First-principles data

Crystal  Symmetry  Functional  Result  measured
lutetia  Ia-3, No. 206  PBE0  formation energy per atom -3.69 eV/atom  formation enthalpy -452.8 kcal/mol (298 K, combustion calorimetry)
altaite (lead(II) telluride)  -  GGA-PBEsol  a 6.442 Å  a = 6.454 Å (fcc, 298 K)
cotunnite-type tin(II) chloride  Pnma, No. 62  GGA-PBEsol  a 7.690 Å; b 4.308 Å; c lattice constant 9.273 Å  a = 7.793, b = 4.43, c = 9.207 Å (diffraction, on the paper's own axes)
D022 NbAl3  I4/mmm  HSEsol  a 3.809 Å; c lattice constant 8.541 Å  a = 3.844, c = 8.605 Å (D022)